First-principles data

crystal  symmetry  theory  result  expt.
elpasolite Cs2KCrF6  -  HSE06  V/N 19 Å3/atom  volume 18.25 Å³/atom (diffraction)
Ti3Co5  P4/mmm  r2SCAN  formation enthalpy -0.3 eV per atom  -